Simulation summary

crystal; symmetry; system; functional; remark; result; experiment
Al4 La1 Mn1; Pmma, No. 51; -; PBE; -; maximum atom-resolved spin moment 1.730 Bohr magnetons; -
Bi1 Fe1 La1 O6 Sc1; R3, No. 146; +2.4% biaxial strain in the (0001) plane, other dimensions held; PBEsol; -; "maximum atom-resolved spin moment 3.926 Bohr magnetons; total energy per atom referenced to zero strain 15.49 meV atom⁻¹; average in-plane stress (σxx + σyy)/2 (tensile > 0) 8.030 GPa"; -
Mn1 O2 Zn1; Pmc21, No. 26; -; WC; -; maximum atom-resolved spin moment 4.216 Bohr magnetons; -
Eu1 Hf1 Na1 O6 W1; F-43m, No. 216; -; PBEsol+U; -; maximum atom-resolved spin moment 6.737 Bohr magnetons; -
nickel(II) oxide (NiO); R-3m, No. 166; -2% uniaxial strain along [11-20]; PBEsol; -; "maximum atom-resolved spin moment 1.258 Bohr magnetons; total energy per atom referenced to zero strain 1.965 meV atom⁻¹; tension-positive uniaxial stress -3.517 GPa"; unstrained NiO (NaCl type, rhombohedrally distorted, R-3m): ordered moment = 1.8 μB (for Ni)
Cr1 O3 Zr1; Pnma, No. 62; -; r2SCAN; not the ground state; maximum atom-resolved spin moment 3.677 Bohr magnetons; -
Eu1 Ge1 In2 Si1; I4mm, No. 107; -; PBEsol; -; maximum atom-resolved spin moment 6.558 Bohr magnetons; -
jacobsite (manganese ferrite); -; -; r2SCAN; -; maximum atom-resolved spin moment 4.290 Bohr magnetons; ordered moment = 4.6 μB (spinel, powder, for Mn, 4.2 K, mean over tetrahedral A site, about 81% Mn, rest Fe, neutron diffraction)
ilmenite-type MnNiO3; R-3; +3% uniaxial strain along [1-100]; PW91; not the ground state; maximum atom-resolved spin moment 2.921 Bohr magnetons; unstrained MnNiO3 (R-3): ordered moment = 2.2 μB (for Mn, neutron diffraction)
Mn1 S2 Zn1; Cm, No. 8; +1% biaxial strain in the (001) plane; PBEsol; -; maximum atom-resolved spin moment 4.593 Bohr magnetons; -
Lu2 O12 V2 Y3; C2/m, No. 12; -; r2SCAN; -; maximum atom-resolved spin moment 0.520 Bohr magnetons; -
Cs2Fe2As2O9; P-1; -; PBE+U; -; maximum atom-resolved spin moment 4.190 Bohr magnetons; -
cubic SRO; Pm-3m, No. 221; at 7.5 GPa; HSE06; -; maximum atom-resolved spin moment 1.112 Bohr magnetons; SrRuO3 (Pnma): ordered moment = 1.4 μB (for Ru, at a low temperature, by neutron diffraction, on a powder)
KMnF3; Pm-3m; on the lattice of KCuF3; PBE; -; maximum atom-resolved spin moment 4.301 Bohr magnetons; unstrained KMnF3 (perovskite, Pm-3m): ordered moment = 5 μB (for Mn)
Co1 Lu1 Si2; Immm, No. 71; -; PBE; -; maximum atom-resolved spin moment 0.000 Bohr magnetons; -
Fe1 O4 P1 Rb1; P21, No. 4; -; r2SCAN; -; maximum atom-resolved spin moment 3.610 Bohr magnetons; -
manganese phosphorus trisulfide (MnPS3); C2/m, No. 12; -; r2SCAN; -; maximum atom-resolved spin moment 4.355 Bohr magnetons; ordered moment = 4.43 μB (for Mn, by neutron diffraction)
Sr4ScMn2O9; Fmm2; -; r2SCAN; -; maximum atom-resolved spin moment 3.350 Bohr magnetons; -
MnSe; I-4m2; -; PBEsol; -; maximum atom-resolved spin moment 3.991 Bohr magnetons; -
tetragonal spinel CoV2O4; -; -; PBE+U; -; maximum atom-resolved spin moment 2.690 Bohr magnetons; CoV2O4 (cubic spinel, Fd-3m): ordered moment = 2.89 μB (for Co, 5 K, neutron powder diffraction)
F6 Fe1 Rb3; Fm-3m, No. 225; -; PBE+U; -; maximum atom-resolved spin moment 4.420 Bohr magnetons; -
corundum vanadium(III) oxide; R-3c, No. 167; +2.4% uniaxial strain along [0001]; r2SCAN+rVV10; -; maximum atom-resolved spin moment 1.008 Bohr magnetons; unstrained V2O3 (R-3c): ordered moment = 1.2 μB (for V)
Ni2 O5 P1; I41/amd, No. 141; -; r2SCAN; -; maximum atom-resolved spin moment 1.390 Bohr magnetons; -
Cl10 Co1 Cs6 Zn1; I-42m, No. 121; at 4.5 GPa; SCAN; -; maximum atom-resolved spin moment 2.434 Bohr magnetons; -